PtCoNi2Si8 in R-3m, at 6 GPa by BEEF-vdW -> density of states within about 0.4 eV of the Fermi level 0.231 states/eV per atom
BaCa2Zn11 in Immm, +1.12% shear strain between [001] and [100] by DFT-PBEsol -> density of states within about 0.4 eV of the Fermi level 0.358 states/eV per atom, energy relative to the unstrained cell 0.171 meV/atom, shear stress 0.259 GPa
Sn5SSe5Te4 in P3m1 by rev-vdW-DF2 -> density of states within about 0.4 eV of the Fermi level 0.390 states/eV per atom
MnIr3 in I4/mmm, spins 120° spiral by hybrid DFT (HSE06) -> density of states within about 0.4 eV of the Fermi level 0.519 states/eV per atom, largest spin moment on one atom 3.931 μB
MnNi8Pt2Pd in Amm2 by DFT (r2SCAN) -> density of states within about 0.4 eV of the Fermi level 0.948 states/eV per atom, spin polarisation near the Fermi level -65.71 %, largest spin moment on one atom 3.847 μB
Ti6NbAl5 in P2/m, +3% shear strain between [100] and [010] by DFT (r2SCAN) -> density of states within about 0.4 eV of the Fermi level 0.773 states/eV per atom, energy relative to the unstrained cell 4.316 meV/atom, shear stress 2.816 GPa
V3Cr4 in R-3, +1% uniaxial strain along [0001], other dimensions held by DFT-PBEsol -> density of states within about 0.4 eV of the Fermi level 0.872 states/eV per atom, energy relative to the unstrained cell 1.058 meV/atom, uniaxial stress, positive in tension 3.089 GPa
Sr3Fe2O4Cl2 in I4/mmm by SCAN+rVV10 -> density of states within about 0.4 eV of the Fermi level 0.243 states/eV per atom, spin polarisation near the Fermi level -70.61 %, largest spin moment on one atom 3.540 μB [experimental value: ordered moment 2.82 μB (for Fe)]
Sr3NiSb2O9 in P-3m1 by DFT-PBEsol -> density of states within about 0.4 eV of the Fermi level 0.282 states/eV per atom, spin polarisation near the Fermi level -53.54 %, largest spin moment on one atom 1.542 μB
Cu2HgGeS4 in Ama2 by DFT-PBEsol -> density of states within about 0.4 eV of the Fermi level 0.336 states/eV per atom
La2Lu2SiGeO in Cmmm by DFT-PBEsol -> density of states within about 0.4 eV of the Fermi level 0.725 states/eV per atom, energy relative to the I4mm order 0.270 meV/atom
Ti12CO3N2 in Cmm2 by vdW-DF2 -> density of states within about 0.4 eV of the Fermi level 0.590 states/eV per atom
La3Co7Pd2 in R-3m by DFT (LDA) -> density of states within about 0.4 eV of the Fermi level 1.300 states/eV per atom, spin polarisation near the Fermi level -54.98 %, largest spin moment on one atom 1.220 μB
CrRh2Pb in I4/mmm, -1% biaxial strain in the (001) plane by TM -> density of states within about 0.4 eV of the Fermi level 0.533 states/eV per atom, largest spin moment on one atom 2.947 μB
Pd2Au5AgHg in P-1, P-1 order with 100% unlike pairs by DFT-PBEsol -> density of states within about 0.4 eV of the Fermi level 0.341 states/eV per atom, energy relative to the Cm order 0.134 meV/atom
TaAg4 in C2/m by r²SCAN-L -> density of states within about 0.4 eV of the Fermi level 0.679 states/eV per atom
SnPbGe3Si in Cm, Cm order with 71% unlike pairs by rSCAN -> density of states within about 0.4 eV of the Fermi level 0.062 states/eV per atom
ZrMo2SnSe8 in P2/m, at 4 GPa by GFN1-xTB (tight binding) -> density of states within about 0.4 eV of the Fermi level 0.511 states/eV per atom
UIrPb2 in Immm by DFT-PBEsol -> density of states within about 0.4 eV of the Fermi level 1.604 states/eV per atom, spin polarisation near the Fermi level 46.29 %, largest spin moment on one atom 2.726 μB
GaTeS in P21/c by DFT (LDA) (remark: doubtful) -> density of states within about 0.4 eV of the Fermi level 0.198 states/eV per atom
Nb2WHfO8 in Cmmm by DFT-PBEsol -> density of states within about 0.4 eV of the Fermi level 0.463 states/eV per atom, shear modulus (Hill average) 93.96 GPa, Young's modulus (Hill average) 250.7 GPa, Poisson's ratio (Hill average) 0.334, longitudinal speed of sound in a polycrystal 6.876 km/s, transverse speed of sound in a polycrystal 3.433 km/s
ordered Pt5Se0.5S3.5 in P1 by hybrid DFT (HSE06) -> density of states within about 0.4 eV of the Fermi level 0.233 states/eV per atom
TaW3NiSi7 in Pmm2 by OFR2 -> density of states within about 0.4 eV of the Fermi level 0.507 states/eV per atom
SrRh6Sn3As in P-6m2, +2.25% shear strain between [11-20] and [1-100] by DFT-PBEsol -> density of states within about 0.4 eV of the Fermi level 0.443 states/eV per atom, energy relative to the unstrained cell 1.703 meV/atom, shear stress 1.397 GPa